DFT results

[r2SCAN+SOC] MoGeC2 [P3m1]: density of states within about 0.2 eV of the Fermi level = 0.422 states/eV per atom
[BLYP+D3] LaFCl2 [R3m]: calculated band gap = 3.52 eV
[HSE06] B6P2AsSb3 [P3m1]: calculated band gap = 0.82 eV
[HSE06] YHf2N3 [P-3m1], -2% uniaxial strain along [0001]: calculated band gap = 0.00 eV
[LDA] B2 cobalt monosilicide (remark: without LO-TO splitting): highest zone-center phonon = 286 cm-1 [experiment: CoSi (B20 cubic, P213): highest zone-centre phonon 423.4 cm⁻¹ (single crystal, 40 K, inelastic neutron scattering)]
[MACE-MPA-0+D3(BJ) (machine-learned potential)] In3AsS3 [Cm]: formation energy = -0.47 eV/atom
[PBEsol] VMoAs2 [P-3m1] (remark: without LO-TO splitting): highest zone-center phonon = 295 cm-1
[HISS] Al2ZnLaSi [Fmm2]: calculated band gap = 0.00 eV
[DD-r2SCANH] SnSc4O8 [C2/m], in the Sc4GeO8 lattice: calculated band gap = 7.01 eV
[PBEsol] silicon(IV) oxide [C2], uniaxial [100] strain of -0.75%: calculated smallest direct gap = 5.772 eV [experiment: unstrained SiO2 (P42/mnm): optical gap 8.75 eV (single crystal, 290 K, optical absorption threshold)]
[PET-OMat-S (machine-learned potential)] Mg2Cd2S3Se [Pmm2]: bulk modulus = 52 GPa
[PBEsol] rocksalt titanium(IV) carbide [Fm-3m]: volume = 9.9 Å³/atom [experiment: volume 10.13 Å³/atom (diffraction)]
[r2SCAN+SOC] SnTaSe2 [P-6m2], uniaxial [1-100] strain of -1.5%: density of states within about 0.2 eV of the Fermi level = 0.383 states/eV per atom, mean Fermi velocity = 5.364 10⁵ m/s
[HSE06] GaZr2N [C2/m]: density of states within about 0.4 eV of the Fermi level = 0.308 states/eV per atom
[PBEsol] Pt3AgMg4Sb4 [P-43m]: volume = 21.1 Å³/atom
[r2SCAN] Al2Ga2InP5 [Cm]: static dielectric constant = 10.9
[PBEsol] Li4Cs2Br5Cl [I-42m], under +1.2% shear between [100] and [001]: lowest optical phonon at the zone centre (negative if imaginary) = 46.28 cm⁻¹, mean electronic relative permittivity = 2.977, long-wavelength refractive index (mean over directions) = 1.725
[r2SCAN] SrBaF2 [R-3m], biaxial ε∥ = -1.5%, (0001) plane: strain normal to the (0001) plane = 1.112 %
[rVV10] Sr2H4SeS3 [Cm], uniaxial [001] strain of -2%: lowest optical phonon at the zone centre (negative if imaginary) = 22.42 cm⁻¹
[HSE06] CdPd2Mg [Fm-3m], in the MgPd2Cu lattice: calculated band gap = 0.00 eV
[HSE06] Pb3GeSSe3 [Cm], in the Pb3SnSSe3 lattice: mean distance to the nearest neighbour = 2.797 Å, mean distance from the Ge site to its 6 nearest neighbours = 2.978 Å
[r2SCAN] SnMg2SiAs4 [I-4]: hole mass (harmonic mean over directions) = 0.299 m_e
[PBEsol] NiFe2Hf3 [P4/mmm], uniaxial [100] strain of +2%: lowest optical phonon at the zone centre (negative if imaginary) = 60.71 cm⁻¹
[HSE06] magnesium selenate [Cmcm]: calculated smallest direct gap = 5.424 eV